DFT results

- CN₇Nb₈ (space group C2/m), +1% uniaxial strain along [100]: PBEsol mean atomic volume 11 Å^3/atom
- HfO₄Zr (space group P-4m2), at 12 GPa: PBE mean atomic volume 11 Å^3/atom
- CaNi3Cr4O12 (space group Im-3): PBE+U mean atomic volume 10 Å^3/atom
- MnB2 (space group P6/mmm), -2.4% biaxial strain in the (11-20) plane: MACE-MPA-0 (machine-learned potential) (remark: not the ground state) mean atomic volume 7 Å^3/atom; vs lab value: unstrained MnB2 (P6/mmm): volume = 7.92 Å³/atom (diffraction)
- Sn7Ge3Si6 (space group Pm), +1.5% biaxial strain in the (010) plane: PBEsol mean atomic volume 27 Å^3/atom
- CrN₂Nb (space group P4/mmm): MACE-MPA-0 (machine-learned potential) mean atomic volume 10 Å^3/atom
- AlIn₅N₆ (space group P31m): PET-MAD-S 1.6 (machine-learned potential) mean atomic volume 15 Å^3/atom
- HfO₄Ti (space group P-4m2): PBE mean atomic volume 11 Å^3/atom